Computed values

ErPt2 in Fd-3m | PBE+D3 | cell volume per atom 18.1 Å^3/atom [experiment: volume = 18.11 Å³/atom (diffraction)]
zinc-blende ZnSe in F-43m | B3LYP | cell volume per atom 24.1 Å^3/atom [experiment: volume = 22.55 Å³/atom (diffraction)]
chalcopyrite AlAgSe$_{2}$ | PBE | cell volume per atom 25.3 Å^3/atom [experiment: volume = 23.83 Å³/atom (diffraction)]
filled skutterudite Fe$_{4}$CeP$_{12}$ in #204 | OFR2 | cell volume per atom 13.7 Å^3/atom
ruthenium manganese germanide (Ru$_{2}$MnGe) in #225 | B3LYP | cell volume per atom 13.9 Å^3/atom
RbBiGeS4 in P21/c | PBEsol | cell volume per atom 26.8 Å^3/atom [experiment: volume = 27.41 Å³/atom (153 K, diffraction)]
lanthanum osmium antimonide (LaOs$_{4}$Sb$_{12}$) in #204 | LDA | cell volume per atom 23.3 Å^3/atom
Ti-Mn compound TiMn$_{2}$ in #194 | PBEsol | cell volume per atom 12.2 Å^3/atom [experiment: volume = 13.27 Å³/atom (diffraction)]
half-Heusler SnPdHf in #216 | PBE | cell volume per atom 21.4 Å^3/atom [experiment: volume = 20.83 Å³/atom (diffraction)]
rock-salt LaTe | PBEsol | cell volume per atom 32.6 Å^3/atom [experiment: volume = 33.32 Å³/atom (diffraction)]
AgSbO3 in Fd-3m | MS2 | cell volume per atom 13.7 Å^3/atom [experiment: volume = 13.44 Å³/atom (298 K, diffraction)]
NaCl-type TmAs | BLYP | cell volume per atom 24.7 Å^3/atom [experiment: volume = 23.28 Å³/atom (diffraction)]
lutetium manganese oxide (LuMnO$_{3}$) in #185 | revPBE+D3 | cell volume per atom 12.0 Å^3/atom [experiment: volume = 11.98 Å³/atom (diffraction)]
sodium indium oxide (NaInO$_{2}$) in #166 | revTPSS | cell volume per atom 12.6 Å^3/atom
Cs2MgGe3Se8 in P212121 | PBEsol | cell volume per atom 30.8 Å^3/atom [experiment: volume = 30.95 Å³/atom (293 K, diffraction)]
lanthanum telluride (La$_{3}$Te$_{4}$) in #220 | optB86b-vdW | cell volume per atom 31.7 Å^3/atom [experiment: volume = 31.79 Å³/atom (diffraction)]
In$_{2}$Li$_{2}$GeSe$_{6}$ in #9 | LAK | cell volume per atom 27.7 Å^3/atom [experiment: volume = 25.68 Å³/atom (296 K, diffraction)]
cesium copper iodide (CsCu$_{2}$I$_{3}$) in #63 | B3LYP (remark: it relaxed far from the starting structure) | cell volume per atom 41.9 Å^3/atom [experiment: volume = 34.94 Å³/atom (diffraction)]
hcp Zn in #194 | r2SCAN+D3 | cell volume per atom 13.9 Å^3/atom [experiment: volume = 15.21 Å³/atom (diffraction)]
α-Rh$_{2}$O$_{3}$ | RPBE | cell volume per atom 11.1 Å^3/atom
diaspore (AlO(OH)) in Pnma | vdW-DF3-opt2 | cell volume per atom 7.4 Å^3/atom [experiment: volume = 7.38 Å³/atom (diffraction)]
zirconium tin sulfide (ZrSnS$_{3}$) in #62 | HSE06 | cell volume per atom 25.4 Å^3/atom [experiment: volume = 23.63 Å³/atom (295 K, diffraction)]
Fe2CoGa in F-43m | revPBE | cell volume per atom 12.1 Å^3/atom [experiment: Fe2CoGa (Fm-3m): volume = 11.99 Å³/atom (diffraction)]
Bi$_{2}$Cs$_{3}$Br$_{9}$ perovskite | revTPSS | cell volume per atom 41.0 Å^3/atom [experiment: volume = 38.79 Å³/atom (diffraction)]
Ta$_{2}$Rb$_{3}$AsS$_{11}$ in #9 | BEEF-vdW | cell volume per atom 28.7 Å^3/atom [experiment: volume = 25.67 Å³/atom (100 K, diffraction)]
ZrSeS in #156 | PBE | cell volume per atom 27.8 Å^3/atom
forsterite (Mg$_{2}$SiO$_{4}$) | LAK | cell volume per atom 10.3 Å^3/atom [experiment: volume = 10.34 Å³/atom (diffraction)]
ruthenium germanide (Ru$_{2}$Ge$_{3}$) in #116 | PBE+D3 | cell volume per atom 15.2 Å^3/atom [experiment: volume = 14.76 Å³/atom (diffraction)]
barite (BaSO$_{4}$) | r2SCAN, at 300 K with vibrations | cell volume per atom 14.8 Å^3/atom [experiment: volume = 14.46 Å³/atom (diffraction)]
hexagonal Mn$_{3}$Ge | PBE+D3 | cell volume per atom 11.8 Å^3/atom
C15 ZrMo2 in Fd-3m | PBE0 | cell volume per atom 18.0 Å^3/atom [experiment: volume = 17.92 Å³/atom (diffraction)]
alpha-P$_{4}$S$_{3}$ in #62 | r2SCAN-L | cell volume per atom 26.4 Å^3/atom [experiment: volume = 24.29 Å³/atom (diffraction)]